Simulation summary

[GGA-PBE] c-In₂O₃: lattice constant a = 10.30 Å, density = 6.758 g/cm³, mean distance to the nearest neighbour = 2.169 Å, shortest distance from In to another atom = 2.165 Å [experiment: a = 10.117 Å (cubic bixbyite), density = 7.18 g/cm³ (cubic, 298 K)]
[SevenNet-0 (machine-learned potential)] tetragonal ErCoMnSi₂ (erbium cobalt manganese silicide) (space group I4̄m2) (remark: not the ground state): elastic constant C44 = 58.87 GPa